Simulation summary

| crystal | space group | system | expt. | theory | remark | highest-frequency Γ mode without LO–TO splitting [cm⁻¹] |
|---|---|---|---|---|---|---|
| Ag2Te | P6_3/mmc, #194 | - | - | r2SCAN | without LO-TO splitting | 107 |
| Zr8Ni3Ge | P422 | - | - | r2SCAN | without LO-TO splitting | 228 |
| Mg5S3SeTe | Imm2 | at 1 GPa | - | r2SCAN | without LO-TO splitting | 388 |
| Rb3LaCl6 | R-3, #148 | - | - | r2SCAN+D3(BJ)-ATM | without LO-TO splitting | 254 |
| Ta2W3Ru4 | P-3m1, #164 | - | - | MACE-MPA-0 (machine-learned potential) | without LO-TO splitting | 177 |
| CH4 | I-43m, #217 | under 1 GPa | - | PBEsol+D3(BJ) | without LO-TO splitting | 3084 |
| Be2C3 | Pnnm, #58 | +2.4% [010] uniaxial strain | - | r2SCAN | without LO-TO splitting | 1865 |
| TiAu2Ga | Fm-3m, #225 | - | - | LDA | without LO-TO splitting | 170 |
| Sn2Ge2S3Se | Cm, #8 | (001) plane strained biaxially by +1% | - | PBEsol | without LO-TO splitting | 230 |
| ordered HgS0.75Te0.25 | R3m, #160 | - | - | vdW-DF2 | without LO-TO splitting | 229 |
| Ta2V2WMn | P4mm | - | - | PET-OMat-S (machine-learned potential) | without LO-TO splitting | 304 |
| LaMnSi3 | I4mm, #107 | - | - | HSE12s | without LO-TO splitting | 425 |
| Cu2S | C2/m | - | - | rVV10 | without LO-TO splitting | 253 |
| CrSi2 | P4/mmm, #123 | - | CrSi2 (P6422): highest zone-centre phonon 456 cm⁻¹ (single crystal, 295 K, circularly polarised Raman) | HSE06 | not the ground state; without LO-TO splitting | 506 |
| La2PdSi3 | Pmm2, #25 | +3% biaxial strain in (001), no Poisson relaxation | - | r2SCAN | without LO-TO splitting | 371 |
| Ba2GeO4 | I4/mmm, #139 | - | - | rigid-ion Morse (force field) | without LO-TO splitting | 676 |
| Fr2K2OI2 | I4/mmm, #139 | - | - | r2SCAN | without LO-TO splitting | 256 |
| CoGe2N2S2 | C2/m, #12 | under 2 GPa | - | rVV10 | without LO-TO splitting | 663 |
| CsKRb2Te2 | P-3m1 | - | - | PBEsol | without LO-TO splitting | 109 |
| Sc2RuNi | P4/mmm, #123 | under 10 GPa | - | r2SCAN | without LO-TO splitting | 349 |
| Nb2MoPt | Fm-3m, #225 | - | - | r2SCAN | without LO-TO splitting | 209 |
| HgBe2S2Se | R3m, #160 | - | - | PBEsol | without LO-TO splitting | 589 |
| ordered GaTe0.75Se0.25 | P3m1, #156 | [0001], [11-20] shear strain component = +0.75% | - | r2SCAN+D3(BJ) | without LO-TO splitting | 294 |
| Rb2CuBr3Cl | Amm2, #38 | fixed Rb2AgBr3Cl cell | - | HSE06 | without LO-TO splitting | 274 |
| Hf5Cr | Cmmm, #65 | - | - | PBEsol | without LO-TO splitting | 225 |
| CaMg4Ge3 | P4/mmm, #123 | - | - | PET-OMAD-S (machine-learned potential) | without LO-TO splitting | 286 |
| ordered Mg0.6Zn0.4O | I4/mmm, #139 | under 12 GPa | - | PBEsol | without LO-TO splitting | 649 |
| Ag2ScPd2 | C2/m, #12 | - | - | PET-MAD-S 1.6 (machine-learned potential) | without LO-TO splitting | 215 |
| BeCdSi2As4 | I-4, #82 | -1.5% [001] uniaxial strain | - | PET-OMAD-S (machine-learned potential) | without LO-TO splitting | 488 |
| MgSc2ZrN4 | I-42m, #121 | - | - | r2SCAN+D3(BJ)-ATM | without LO-TO splitting | 699 |
| LiSO3F | C2/m, #12 | +1.5% biaxial strain in (001), no Poisson relaxation | - | rVV10 | without LO-TO splitting | 1260 |
| Li3Sb | Fm-3m | +1.2% shear strain between [110] and [001] | - | AM05 | without LO-TO splitting | 373 |